CeSn3 [Pm-3m]; rev-vdW-DF2; elastic constant C33: 91.7 GPa; elastic constant C44: 44.8 GPa; elastic constant C66: 44.8 GPa
scheelite-type SrMoO4 [I41/a]; r2SCAN+rVV10 (remark: the highest polar mode's); TO phonon at Γ: 813 cm⁻¹
diopside (CaMgSi2O6) [C2/c]; HSE06+D3; lattice constant a: 9.682 Å; lattice constant b: 8.824 Å; lattice constant c: 5.214 Å; cell angle β: 105.76 degrees; vs observed: a = 9.747, b = 8.932, c = 5.249 Å (powder XRD, on the paper's own axes)
K2Si2O5 [Cc]; DFT (r2SCAN); energy of formation: -2.73 eV/atom; vs observed: formation enthalpy = -2508.7 kJ/mol (monoclinic, 298 K)
L12 TaRh3 [Pm-3m]; vdW-DF-cx; volume: 14.3 Å³/atom; vs observed: volume = 14.38 Å³/atom (diffraction)
chalcopyrite ZnGeP2 [I-42d]; SCAN; isotropic shear modulus: 55.6 GPa; isotropic Young's modulus: 137 GPa; isotropic Poisson's ratio: 0.233; elastic constant C11: 137 GPa; elastic constant C12: 59.3 GPa; elastic constant C13: 60.3 GPa
Zn3As2 [P42/nmc]; RPBE; volume: 22.0 Å³/atom; vs observed: volume = 20.33 Å³/atom (diffraction)
cotunnite (PbCl2); BEEF-vdW; calculated band gap: 3.85 eV; vs observed: band gap = 4.88 eV (orthorhombic, 298 K)
cryolite-type K3YF6 [P21/c]; PBE0 (remark: the highest polar mode's); TO phonon at Γ: 407 cm⁻¹
Li3Al2 [R-3m]; hybrid DFT (HSE06); energy of formation: -0.21 eV/atom
EuVO4 [I41/amd]; optB88-vdW; net moment: 1.00 μB/atom
Bi12GeO20 [I23]; DFT (LDA) (remark: of the electrons alone, at long wavelengths); refractive index: 2.56; birefringence: 0.000; vs observed: refractive index = 2.54 (single crystal, at 660 nm)
NaCl-type LaSb; r2SCAN+D3; volume: 34.8 Å³/atom; vs observed: volume = 34.35 Å³/atom (diffraction)
AlB2-type LuB2; rev-vdW-DF2; volume: 11.1 Å³/atom; vs observed: volume = 11.26 Å³/atom (diffraction)
AlVTe2O8 [P21/c], r2SCAN+rVV10 optimized structure; DD-RSH-CAM with spin-orbit coupling; calculated band gap: 5.10 eV; vs observed: band gap = 2.9 eV (UV-vis diffuse reflectance)
monoclinic InTaO4; HSE06+D3; elastic constant C33: 326 GPa; elastic constant C44: 82.2 GPa; elastic constant C66: 82.1 GPa
RuIn3 [P42/mnm]; rVV10; calculated least direct gap: 0.53 eV
cubic Cu3N; OFR2 (remark: without LO-TO splitting); top optical phonon: 664 cm-1; vs observed: Cu3N (cubic anti-ReO3, Pm-3m): highest zone-centre phonon = 629.1 cm⁻¹ (film, FTIR reflectivity and transmissivity)
LuCo3 [R-3m]; MS2; volume: 13.6 Å³/atom
NdPO4 [P21/c]; DFT (LDA) (remark: of the electrons alone, at long wavelengths); refractive index: 1.89; birefringence: 0.0755; vs observed: refractive index = 1.795 (monazite, at 589 nm, middle principal value, natural mineral)
monoclinic NiP2; DFT (LDA); volume: 13.9 Å³/atom; vs observed: volume = 14.59 Å³/atom (diffraction)
La4FeSb2Se10 [Pbcm]; DFT (LDA) (remark: in its own antiferromagnetic order); net moment: 0.00 μB/atom
antifluorite Mg2Pb; HSEsol; volume: 26.0 Å³/atom; vs observed: volume = 26.62 Å³/atom (diffraction)
zinc-blende AlP [F-43m]; revPBE+D3; elastic constant C33: 133 GPa; elastic constant C44: 62.3 GPa; elastic constant C66: 62.3 GPa